DFT results

SCAN run on RhPb in #191 finished: formation energy = -0.1 eV/atom [measured: formation enthalpy = -33 kJ/mol (high-temperature direct synthesis calorimetry)]
HSEsol run on Bi4Ge3O12 in I-43d finished: formation energy = -1.5 eV/atom
HSEsol run on tetragonal KO2 in I4/mmm finished: formation energy = -0.9 eV/atom [measured: formation enthalpy = -284 kJ/mol (298 K)]
BEEF-vdW, with its ensemble's spread run on antifluorite lithium selenide in #225 finished: formation energy = -1.3 eV/atom [measured: formation enthalpy = -401.8 kJ/mol, or -1.388 eV/atom]
DFT (LDA) run on YAu3 in #59 finished: formation energy = -0.8 eV/atom
HSE06+D3 run on CdCl2-type nickel chloride (remark: D3 may have made this false) finished: formation energy = -1.3 eV/atom [measured: formation enthalpy = -75 kcal/mol (298 K)]
DFT (LDA) run on rock-salt KBr in Fm-3m finished: formation energy = -1.8 eV/atom [measured: formation enthalpy = -2.041 eV/atom (NaCl type, 298 K)]
PBE0 run on LaVO4 in P21/c finished: formation energy = -3.2 eV/atom
MS2 run on Th3P4-type La3Se4 finished: formation energy = -2.1 eV/atom [measured: formation enthalpy = -1340 kJ/mol (298 K)]
RPBE run on A15 Cr3Ir finished: formation energy = -0.1 eV/atom
DFT-PBEsol run on Ba4Ge3S9Cl2 in P63 finished: formation energy = -1.4 eV/atom
HSE06+D3 run on EuOs4Sb12 in Im-3 finished: formation energy = -0.3 eV/atom
DFT-r2SCAN run on tantalum pentachloride in #12 finished: formation energy = -1.6 eV/atom [measured: formation enthalpy = -858 kJ/mol (monoclinic)]
rVV10 run on C15 LuFe2 in #227 finished: formation energy = -0.2 eV/atom
vdW-DF3-opt2 run on zinc-blende ZnS finished: formation energy = -0.9 eV/atom [measured: formation enthalpy = -49.2 kcal/mol (zinc blende, 298 K)]
optB88-vdW run on Ti5Ge3 in #193 finished: formation energy = -0.7 eV/atom [measured: formation enthalpy = -558 kJ/mol (give or take 0.052, by the third law with an estimated entropy, at 298 K, by Knudsen effusion mass spectrometry)]
HSEsol run on defect chalcopyrite mercury gallium selenide finished: formation energy = -0.6 eV/atom
LAK run on Rb2CuVS4 in #70 finished: formation energy = -1.2 eV/atom
r2SCAN+D3 run on silver iodide in #216 finished: formation energy = -0.3 eV/atom [measured: formation enthalpy = -14.91 kcal/mol, or -0.3233 eV/atom (zinc blende (γ))]
DFT-PBE run on Sr2Si5N8 in #31 finished: formation energy = -1.2 eV/atom
RPBE run on cubic thallium manganese chloride finished: formation energy = -1.1 eV/atom
DFT-HSE06 run on lithium hydroxide in #129 finished: formation energy = -1.6 eV/atom [measured: formation enthalpy = -484.93 kJ/mol, or -1.6753 eV/atom (298.15 K)]
rev-vdW-DF2 run on Cs2Hg3S4 in #72 finished: formation energy = -0.6 eV/atom
revPBE+D3 run on perovskite neodymium scandate finished: formation energy = -3.5 eV/atom
r2SCANh run on A15 Nb3Al in Pm-3n finished: formation energy = -0.2 eV/atom [measured: formation enthalpy = -77 kJ/mol (powder, 298 K, Knudsen effusion vapour pressure)]
DFT-PBEsol run on LaV2Al20 in #227 finished: formation energy = -0.2 eV/atom
OFR2 run on Zn2PN3 in #36 finished: formation energy = -0.5 eV/atom
revPBE+D3 run on full-Heusler Pd2TiSn finished: formation energy = -0.7 eV/atom
DFT-PBE run on Ti2AlN in #194 finished: formation energy = -1.2 eV/atom
DFT-r2SCAN run on Heusler Ni2TiGa in Fm-3m finished: formation energy = -0.6 eV/atom [measured: formation enthalpy = -170 kJ/mol (298 K, direct reaction calorimetry)]
r2SCAN0 run on YbFe2O4 in #166 finished: formation energy = -2.6 eV/atom
HSEsol run on LuCoC2 in #38 finished: formation energy = -0.3 eV/atom